{"formula": "Sn2O3 (ditin trioxide)", "sg": "R-3, #148", "case": "(0001)-oriented surface", "xc": "r²SCAN+rVV10", "depth of the conduction band minimum below the vacuum level in semilocal DFT [eV]": 2.66, "semilocal ionization energy [eV]": 5.35}
{"formula": "GaB31N32", "sg": "Imm2", "xc": "HSE06+D3", "computed VBM–CBM gap [eV]": 5.6}
{"formula": "Zr2CN", "sg": "R-3m, #166", "case": "pH: 1", "xc": "a Pourbaix diagram (r²SCAN, with tabulated energies of ions and oxides)", "ΔG_pbx (pH 1, 0.3 V) [eV per atom]": 2.37, "mole fraction of constituent elements other than O and H leached or evolved as gas at 0.3 V, pH 1 [%]": 50, "V(O-containing solid products)/V(parent) at pH 1, E = 0.3 V": 1.4}
{"formula": "AlFe5Si4", "sg": "P2_12_12_1, #19", "xc": "DFT-r2SCAN", "total magnetic moment per atom [Bohr magnetons per atom]": 0.6}
{"formula": "Ti2HfN3", "sg": "C2/m, #12", "xc": "DFT-r2SCAN", "mass per unit volume [g/cm³]": 8.50, "E_compound − E_competing phases [meV per atom]": 26, "E_coh [eV per atom]": 6.92, "Fermi-level density of states [per eV per atom]": 0.36}
{"formula": "rock salt lithium bromide", "sg": "Fm-3m, #225", "xc": "an optimally tuned hybrid with spin-orbit coupling", "computed VBM–CBM gap [eV]": 7.8, "lab value": "band gap = 7.6 eV (rock salt, mostly low-temperature values)"}
{"formula": "Cd2PtSr", "sg": "Cmcm, #63", "xc": "r²SCAN+rVV10", "mass per unit volume [g/cm³]": 8.97, "E_compound − E_competing phases [meV per atom]": -15, "E_coh [eV per atom]": 3.27, "Fermi-level density of states [per eV per atom]": 0.50}
{"formula": "zirconium tin carbide MAX phase", "sg": "P6_3/mmc, #194", "case": "(10-10)-oriented surface", "xc": "DFT-r2SCAN", "surface energy σ [J/m²]": 1.6}
{"formula": "MoAl35N36", "sg": "Cm, #8", "xc": "HSEsol", "formation enthalpy [eV per atom]": -1.5}
{"formula": "Dy2MoO6 (dysprosium oxymolybdate)", "sg": "C2/c, #15", "case": "(42-1)-oriented surface", "xc": "DFT-r2SCAN", "remark": "4f levels left out", "ionisation energy [eV]": 6.5}
{"formula": "orthorhombic TiGd2O5", "case": "(210)-oriented surface", "xc": "r²SCAN+U", "NH3 adsorption energy at a metal or metalloid cation site [eV]": -1.07}
{"formula": "Ta11V4", "sg": "P42/mnm", "case": "(001) surface", "xc": "DFT-r2SCAN", "work function [eV]": 3.9}
{"formula": "Al2MgSc", "sg": "P4/mmm, #123", "case": "fluorine in an interstitial position", "xc": "DFT-r2SCAN", "F–host binding energy for a single guest atom [eV]": 2.87, "volume occupied by a single inserted F atom [Å³]": 12.0, "Δμ_tot of the cell upon incorporation of a single F atom [Bohr magnetons]": 0.00}
{"formula": "ordered Hg0.5Zn0.5O", "sg": "C2/c, #15", "case": "(101)-oriented surface", "xc": "DFT-r2SCAN", "ΔE_ads of undissociated H2 at the r²SCAN level [eV]": -0.08}
{"formula": "Ta4ScC4", "sg": "P-3m1, #164", "xc": "DFT-r2SCAN", "formation enthalpy [eV per atom]": -0.8}
{"formula": "ordered CuInSe0.5S1.5", "sg": "C2, #5", "xc": "an optimally tuned hybrid (PBE-based, with a spin-orbit correction)", "computed E_g^dir − E_g (optimally tuned hybrid) [eV]": 0.00}
{"formula": "K3SbTe3", "sg": "P2_13, #198", "xc": "r²SCAN+rVV10", "mass per unit volume [g/cm³]": 3.77, "E_compound − E_competing phases [meV per atom]": -56, "E_coh [eV per atom]": 2.79}
{"formula": "TaLa6O12", "sg": "R-3, #148", "xc": "DFT-r2SCAN", "formation enthalpy [eV per atom]": -3.5}
{"formula": "InCd2CuS4", "sg": "I-42m, #121", "xc": "DFT-HSE06", "computed E_g^dir [eV]": 1.46, "computed band-gap energy (incl. SOC) [eV]": 1.45}
{"formula": "Ga2SiSe", "sg": "I-42d", "case": "interstitial C", "xc": "r²SCAN, against HSE06's band edges", "position of the defect's donor level below E_CBM [eV]": 0.89, "acceptor ionization energy [eV]": 0.93, "deepest defect level measured from the nearest band edge [eV]": 0.87}
{"formula": "LiInO2", "sg": "I41/amd", "case": "(100) surface", "xc": "r²SCAN+rVV10", "surface energy σ [J/m²]": 1.1}
{"formula": "Zn2Sr3Sb4", "sg": "C2/m, #12", "xc": "DFT-r2SCAN", "cell volume per atom [Å3/atom]": 30}
{"formula": "CaGeSe2", "sg": "P21/c", "xc": "r²SCAN+rVV10", "lowest hole effective mass in any crystal direction [m₀]": 0.22, "m_h* along the heaviest direction [m₀]": 0.32, "splitting between the spin-up and spin-down valence band maxima [eV]": 0.00, "energy separation between the highest and second-highest valence bands at the VBM k-point [eV]": 0.26}
{"formula": "Zr4MgN5", "sg": "I4/m, #87", "case": "sulfur in an interstitial position", "xc": "DFT-r2SCAN", "Δμ_tot of the cell upon incorporation of a single S atom [Bohr magnetons]": 0.00}